## AgGaS2 (Pna21)
HSE results
calculated minimum direct band gap: 2.39 eV
calculated band gap including spin-orbit coupling: 2.38 eV
expt.: AgGaS2 (Pna21): band gap 2.81 eV (nanostructure, UV-vis absorption edge), band gap 2.7 eV (nanostructure, 295 K, optical absorption)

## SrPdAl9 (P63/mmc)
r²SCAN results
Pd 4d orbital occupancy per atom: 9.3
band center ε_4d − EF of occupied Pd states: -5.06 eV
Al 3p orbital occupancy per atom: 2.2
band center ε_3p − EF of occupied Al states: -3.75 eV

## Pt4Pd2Ca2P (I4/mmm, no. 139)
r²SCAN results
average interband ε₂ between 800 and 2500 nm: 44

## EuAg4Sb2 (R-3m)
r²SCAN results
Re εr at 633 nm wavelength: 11
imaginary part of the dielectric function at 633 nm: 21

## RuTb2B6 (Pbam, no. 55)
r²SCAN results
C11: 437 GPa
C12: 57.1 GPa
C13: 116 GPa
C22: 482 GPa
C23: 94.1 GPa
C33: 408 GPa

## BiGa2Mg (P4/mmm, no. 123)
r²SCAN results
L*: 89
colour parameter a*: 1
yellowness (b*): -2
C*ab: 3

## Ba3YScS6 (R-3c)
HSE results
calculated minimum direct band gap: 3.09 eV
calculated band gap including spin-orbit coupling: 3.00 eV

## CaSrBa2S4 (P2/m, no. 10)
r2SCAN+rVV10 results
nearest-neighbour Ca–S distance: 2.95 Å
nearest-neighbour Sr–S distance: 3.00 Å
nearest-neighbour Ba–S distance: 3.12 Å

## Al6Ga2Zr (C2/m, no. 12)
r²SCAN results
reflectance (λ = 450 nm): 73 %
reflectance (λ = 550 nm): 72 %
reflectance (λ = 633 nm): 70 %
reflectance (λ = 650 nm): 70 %

## AgPdLa4 (P4/mcc, no. 124)
r²SCAN results
La 5d orbital occupancy per atom: 2.2
band center ε_5d − EF of occupied La states: -1.20 eV
La 4f orbital occupancy per atom: 0.1
band center ε_4f − EF of occupied La states: -1.23 eV
Pd 4d orbital occupancy per atom: 9.2
band center ε_4d − EF of occupied Pd states: -3.37 eV

## wurtzite-kesterite ZnAg2SiS4
r²SCAN results
zz component of the Zn electric-field-gradient tensor in its principal axis system: 1.47 ×10²¹ V/m²
Zn-site field-gradient asymmetry parameter: 0.94
size of the Zn NMR quadrupolar coupling CQ: 4.33 MHz
maximum zinc nuclear quadrupole resonance (NQR) frequency: 1.16 MHz
zz component of the Si electric-field-gradient tensor in its principal axis system: -0.25 ×10²¹ V/m²
Si-site field-gradient asymmetry parameter: 0.55

## TiCr2O5 (C2/c, no. 15)
r2SCAN+U results
mean Bader atomic volume of chromium: 7.7 Å3
mean Bader atomic volume of titanium: 6.8 Å3
mean Bader atomic volume of oxygen: 11.9 Å3

## Na2HPO4 (P21, no. 4)
r2SCAN shifted to the HSE06 gap results
long-wavelength refractive index: 1.51
high-frequency dielectric constant ε∞: 2.29
refractive index at 589 nm: 1.52
double refraction at long wavelengths: 0.051
birefringence value (Δn) at λ = 589 nm: 0.052
Abbe's number: 80
expt.: Na2HPO4 (P21/m): refractive index 1.499 (at 589 nm, middle principal value)

## SnSrGe (P3m1, no. 156)
r²SCAN results
interband part of Im ε(ω) at a photon energy of 0.5 eV: 9.1
interband part of Im ε(ω) at a photon energy of 0.75 eV: 7.4
interband part of Im ε(ω) at a photon energy of 1 eV: 7.9
interband part of Im ε(ω) at a photon energy of 1.25 eV: 8.9
interband part of Im ε(ω) at a photon energy of 1.5 eV: 8.2
interband part of Im ε(ω) at a photon energy of 2 eV: 19

## Cr4RbO8 (I4/m, no. 87)
r2SCAN+U results
Rb 4p orbital occupancy per atom: 5.9
band center ε_4p − EF of occupied Rb states: -10.11 eV
Cr 3d orbital occupancy per atom: 4.0
band center ε_3d − EF of occupied Cr states: -3.35 eV
O 2p orbital occupancy per atom: 4.9
band center ε_2p − EF of occupied O states: -3.94 eV

## PdY6Ge2 (P-62m, no. 189)
r²SCAN results
mean Bader atomic volume of yttrium: 19.8 Å3
mean Bader atomic volume of palladium: 38.6 Å3
mean Bader atomic volume of germanium: 37.5 Å3